OFR2 gives CaCuO2 (calcium copper oxide) (space group Cmmm, no. 65) (biaxially strained by -3% in the (010) plane) a density of states within about 0.2 eV of the Fermi level of 0.269 states/eV per atom. TM predicts that MnCo2Ge (manganese cobalt germanide) (space group Fm-3m, no. 225) (biaxially strained by -2% in the (111) plane) has a density of states within about 0.2 eV of the Fermi level of 0.313 states/eV per atom, a mean Fermi velocity of 5.101 10⁵ m/s, a spin polarisation near the Fermi level of 99.28 % and a largest spin moment on one atom of 2.987 μB. Experimentally, unstrained MnCo2Ge (Fm-3m) has an ordered moment of 3.25 μB (for Mn, XMCD). r2SCAN gives Hf2TaCoSi4 (space group Pmm2) a density of states within about 0.2 eV of the Fermi level of 0.466 states/eV per atom. LDA+SOC predicts that the Mg-Pt compound MgPt2 (space group Fd-3m, no. 227) has a density of states within about 0.2 eV of the Fermi level of 0.679 states/eV per atom. PBEsol predicts that the Rh-Ni-Ag compound Rh2NiAg3 (space group C2/m, no. 12) has a density of states within about 0.2 eV of the Fermi level of 1.335 states/eV per atom, a spin polarisation near the Fermi level of -19.15 % and a largest spin moment on one atom of 0.244 μB. PBEsol gives MgZr3O (magnesium zirconium oxide) (space group Cmcm, no. 63) a density of states within about 0.2 eV of the Fermi level of 0.611 states/eV per atom, a shear modulus (Hill average) of 63.92 GPa, a Young's modulus (Hill average) of 160.4 GPa, a Poisson's ratio (Hill average) of 0.255, a longitudinal speed of sound in a polycrystal of 5.799 km/s and a transverse speed of sound in a polycrystal of 3.327 km/s. LDA predicts that the Mg-La-Al compound Mg4LaAl3 (space group P4/mmm, no. 123) has a density of states within about 0.2 eV of the Fermi level of 0.387 states/eV per atom. SG4 predicts that the Sc-Ag compound ScAg5 (space group C2/m, no. 12) ((010) plane strained biaxially by +2%, remaining dimensions unchanged) has a density of states within about 0.2 eV of the Fermi level of 0.495 states/eV per atom. LDA predicts that the Hf-Al compound Hf4Al3 (space group P6/mmm, no. 191) (biaxially strained by +4.5% in the (0001) plane) has a density of states within about 0.2 eV of the Fermi level of 0.443 states/eV per atom. LAK gives ZrRuSi (zirconium ruthenium silicide) (space group P4/nmm, no. 129) a density of states within about 0.2 eV of the Fermi level of 0.430 states/eV per atom. LDA predicts that RuTiZrHfN4 (space group P2/m, no. 10) has a density of states within about 0.2 eV of the Fermi level of 0.687 states/eV per atom. LDA predicts that Ga2In3PSb4 (space group Imm2, no. 44) has a density of states within about 0.2 eV of the Fermi level of 0.039 states/eV per atom. optB86b-vdW predicts that Nb2Co3Al (space group P4/mmm) has a density of states within about 0.2 eV of the Fermi level of 0.886 states/eV per atom. PBEsol gives BaPd2Si2 (barium palladium silicide) (space group P4/nmm, no. 129) a density of states within about 0.2 eV of the Fermi level of 0.554 states/eV per atom, a shear modulus (Hill average) of 33.71 GPa, a Young's modulus (Hill average) of 88.82 GPa, an elastic constant C11 of 153.8 GPa, an elastic constant C12 of 44.29 GPa and an elastic constant C13 of 67.19 GPa. rev-vdW-DF2 predicts that C2GeSi (space group R3m) (at 4 GPa) has a density of states within about 0.2 eV of the Fermi level of 0.254 states/eV per atom. PBEsol gives ScSiGe (space group Cmcm, no. 63) (remark: doubtful) a density of states within about 0.2 eV of the Fermi level of 0.376 states/eV per atom.